Computed values

Ti4VIn3 (I4/mmm), +1% uniaxial strain along [100] | SG4 | mean density of states in a window of roughly ±0.2 eV centred on E$_F$: 0.623 states/eV per atom | strain-induced change in total energy: 0.519 meV/atom | uniaxial stress σ (positive in tension): 0.990 GPa
Hf$_2$OsIn (P4/mmm) | SCAN (remark: doubtful) | mean density of states in a window of roughly ±0.2 eV centred on E$_F$: 0.646 states/eV per atom | average Fermi velocity: 3.162 10⁵ m/s
Sc$_2$V$_3$Cu (R$\bar{3}$m) | GAM | mean density of states in a window of roughly ±0.2 eV centred on E$_F$: 1.331 states/eV per atom
tetragonal NdPd2Sn2 (I4/mmm), -1% uniaxial strain parallel to [100] | PBEsol+SOC (remark: doubtful) | mean density of states in a window of roughly ±0.2 eV centred on E$_F$: 1.699 states/eV per atom
VCoGe (I4mm) | HSE | mean density of states in a window of roughly ±0.2 eV centred on E$_F$: 0.478 states/eV per atom | average Fermi velocity: 1.963 10⁵ m/s
Sn$_2$ZnN (P6$_3$/mmc) | LAK (remark: doubtful) | mean density of states in a window of roughly ±0.2 eV centred on E$_F$: 0.364 states/eV per atom
tetragonal yttrium dicarbide, under +3.6% shear between [100] and [001] | r2SCAN+D3(BJ)+SOC | mean density of states in a window of roughly ±0.2 eV centred on E$_F$: 0.243 states/eV per atom | average Fermi velocity: 9.585 10⁵ m/s | strain-induced change in total energy: 0.680 meV/atom | shear stress τ: 0.432 GPa
Li$_7$Ag$_2$ (P$\bar{3}$1m) | LDA | mean density of states in a window of roughly ±0.2 eV centred on E$_F$: 0.376 states/eV per atom | G$_{VRH}$: 11.79 GPa | VRH Young's modulus: 31.75 GPa | single-crystal elastic constant C11: 60.87 GPa | single-crystal elastic constant C12: 28.46 GPa | single-crystal elastic constant C13: 17.91 GPa
Pd$_4$NiCuSn$_2$ (Pmmm) | MS1 | mean density of states in a window of roughly ±0.2 eV centred on E$_F$: 0.376 states/eV per atom
Ag9Au (Pmmm) | rev-vdW-DF2 (remark: doubtful: the k-mesh, or the interpolation on it, may be too coarse) | mean density of states in a window of roughly ±0.2 eV centred on E$_F$: 0.263 states/eV per atom
Ba$_2$Au$_4$Zn$_3$Ga (P$\bar{4}$m2), +4.5% (001) biaxial strain | r²SCAN | mean density of states in a window of roughly ±0.2 eV centred on E$_F$: 0.347 states/eV per atom | average in-plane normal stress (+ tensile, − compressive): 3.129 GPa
TiNi$_4$Pt$_5$ (P4/mmm) | PBEsol+SOC | mean density of states in a window of roughly ±0.2 eV centred on E$_F$: 1.423 states/eV per atom | maximum local spin moment: 0.583 μB | maximum absolute m$_{orb}$ over all atomic sites: 0.069 μB
CaMn$_2$P$_2$ (I4/mmm), -0.5% (001) biaxial strain | HSE | mean density of states in a window of roughly ±0.2 eV centred on E$_F$: 0.181 states/eV per atom | degree of spin polarisation around E$_F$: -4.78 % | maximum local spin moment: 1.959 μB; vs experiment: CaMn2P2 (P-3m1): ordered moment = 4.2 μB (for Mn, give or take 0.5, at a low temperature, by neutron diffraction, on a single crystal)
Pt$_2$Ni$_3$Pb$_4$ (P3m1), at a pressure of 6 GPa | LDA | mean density of states in a window of roughly ±0.2 eV centred on E$_F$: 0.506 states/eV per atom
B2 CoFe (Pm$\bar{3}$m) | mBEEF | mean density of states in a window of roughly ±0.2 eV centred on E$_F$: 0.396 states/eV per atom | average Fermi velocity: 5.944 10⁵ m/s | degree of spin polarisation around E$_F$: -34.15 % | maximum local spin moment: 3.010 μB; vs experiment: ordered moment = 2.8 μB (for Fe, ordered alloy, approximate, neutron diffraction and magnetization)
Sc$_4$CoPd$_2$Zn (R$\bar{3}$m) | LDA | mean density of states in a window of roughly ±0.2 eV centred on E$_F$: 0.669 states/eV per atom
Pd8Ag (I4/mmm), +3.6% biaxial strain in the (001) plane | GGA-PBEsol | mean density of states in a window of roughly ±0.2 eV centred on E$_F$: 1.792 states/eV per atom | strain-induced change in total energy: 13.25 meV/atom | average in-plane normal stress (+ tensile, − compressive): 3.400 GPa
Sr$_3$NiO (Pm$\bar{3}$m) | r2SCAN+SOC | mean density of states in a window of roughly ±0.2 eV centred on E$_F$: 0.530 states/eV per atom
CoNi$_3$GeSi$_3$ (R3), -3% (0001) biaxial strain | r²SCAN | mean density of states in a window of roughly ±0.2 eV centred on E$_F$: 0.341 states/eV per atom | strain-induced change in total energy: 21.82 meV/atom | average in-plane normal stress (+ tensile, − compressive): -10.64 GPa
TaTi2S4Se2 (P3m1) | r2SCAN-L | mean density of states in a window of roughly ±0.2 eV centred on E$_F$: 0.563 states/eV per atom
Mn$_3$P (Cmcm), -1.6% strain applied along the [010] axis | GGA-PBEsol | mean density of states in a window of roughly ±0.2 eV centred on E$_F$: 0.891 states/eV per atom | degree of spin polarisation around E$_F$: -20.70 % | maximum local spin moment: 1.724 μB | strain-induced change in total energy: 2.907 meV/atom | uniaxial stress σ (positive in tension): -5.112 GPa
RuCu3Al3 (R3m) | optPBE-vdW | mean density of states in a window of roughly ±0.2 eV centred on E$_F$: 0.549 states/eV per atom
Ba2CdOsO6 (Fm-3m) | GGA-PBEsol | mean density of states in a window of roughly ±0.2 eV centred on E$_F$: 0.497 states/eV per atom | degree of spin polarisation around E$_F$: 94.05 % | G$_{VRH}$: 53.12 GPa | VRH Young's modulus: 140.8 GPa | single-crystal elastic constant C11: 219.1 GPa | single-crystal elastic constant C12: 91.28 GPa
HfNiGe$_2$ (Pmn2$_1$) | SCAN | mean density of states in a window of roughly ±0.2 eV centred on E$_F$: 0.393 states/eV per atom